DFT results

Rb2H2Te (C2/c), +1.6% biaxial strain in the (100) plane / r2SCAN (remark: without LO-TO splitting) / top zone-centre optical mode: 4291 1/cm
wurtzite CdO, +3% biaxial strain in the (10-10) plane / PBEsol (remark: without LO-TO splitting) / top zone-centre optical mode: 439 1/cm; vs observed: unstrained CdO (rocksalt, Fm-3m): highest zone-centre phonon 262 cm⁻¹ (infrared measurements)
MgLaNi2As2 (P-3m1, No. 164) / r2SCAN (remark: without LO-TO splitting) / top zone-centre optical mode: 276 1/cm
wurtzite GaP (P63mc), -1.5% biaxial strain in the (10-10) plane / PBEsol (remark: without LO-TO splitting) / top zone-centre optical mode: 380 1/cm; vs observed: unstrained GaP (F-43m): highest zone-centre phonon 366 cm⁻¹ (300 K, infrared reflectivity)
Ag4BrCl3 (Amm2) / PBEsol (remark: without LO-TO splitting) / top zone-centre optical mode: 213 1/cm
Nb2ZnC (P63/mmc, No. 194), +2% biaxial strain in the (10-10) plane / PET-OMat-S (machine-learned potential) (remark: without LO-TO splitting) / top zone-centre optical mode: 641 1/cm
Y4HfZrN6 (C2/m, No. 12), -1.2% biaxial strain in the (001) plane / PBEsol (remark: without LO-TO splitting) / top zone-centre optical mode: 580 1/cm
Li2PtO3 (C2/m, No. 12), at 15 GPa / r2SCAN (remark: without LO-TO splitting) / top zone-centre optical mode: 656 1/cm
Re5Ga (Cmmm, No. 65), -1.5% biaxial strain in the (100) plane / r2SCAN (remark: without LO-TO splitting) / top zone-centre optical mode: 229 1/cm
SrZrP2O8 (C2/m) / r2SCAN (remark: without LO-TO splitting) / top zone-centre optical mode: 1205 1/cm
Ag2In2SeS3 (C2, No. 5) / HSE12 (remark: without LO-TO splitting) / top zone-centre optical mode: 330 1/cm
InN, -1.6% uniaxial strain along [11-20] / AM05 (remark: doubtful: the result may have an error that comes from the set-up or the analysis; without LO-TO splitting) / top zone-centre optical mode: 560 1/cm; vs observed: InN (F-43m): highest zone-centre phonon 457 cm⁻¹ (film, Raman scattering)
ZrTiN2O (C2/m, No. 12) / SevenNet-0 (machine-learned potential) (remark: without LO-TO splitting) / top zone-centre optical mode: 593 1/cm
ZnLa2 (C2/c, No. 15) / PBEsol (remark: without LO-TO splitting) / top zone-centre optical mode: 142 1/cm
SnTe (Cmcm, No. 63) / HSE06+D3(BJ) (remark: without LO-TO splitting) / top zone-centre optical mode: 214 1/cm
trirutile MgBi2O6, +3% uniaxial strain along [001] / PET-OMat-S+D3(BJ) (machine-learned potential) (remark: without LO-TO splitting) / top zone-centre optical mode: 632 1/cm
Y2AlSi2 (Immm, No. 71), +1% biaxial strain in the (001) plane / HISS (remark: without LO-TO splitting) / top zone-centre optical mode: 383 1/cm
Ti3Pt (Pm-3n), at 1.5 GPa / r2SCAN (remark: without LO-TO splitting) / top zone-centre optical mode: 312 1/cm
NbTiSb (P4/nmm, No. 129) / PET-MAD-S 1.6 (machine-learned potential) (remark: without LO-TO splitting) / top zone-centre optical mode: 325 1/cm
HfIrPtNi (Pmmm, No. 47) / MACE-MPA-0 (machine-learned potential) (remark: without LO-TO splitting) / top zone-centre optical mode: 196 1/cm
InBiS3 (Cmc21, No. 36) / HSE06+D3(BJ) (remark: without LO-TO splitting) / top zone-centre optical mode: 311 1/cm
Sc5Al3N8 (R-3m, No. 166) / r2SCAN (remark: without LO-TO splitting) / top zone-centre optical mode: 752 1/cm
ZrMoRu (I4mm, No. 107) / PET-OMat-S (machine-learned potential) (remark: without LO-TO splitting) / top zone-centre optical mode: 218 1/cm
Al2S2Se (Immm, No. 71) / r2SCAN (remark: without LO-TO splitting) / top zone-centre optical mode: 393 1/cm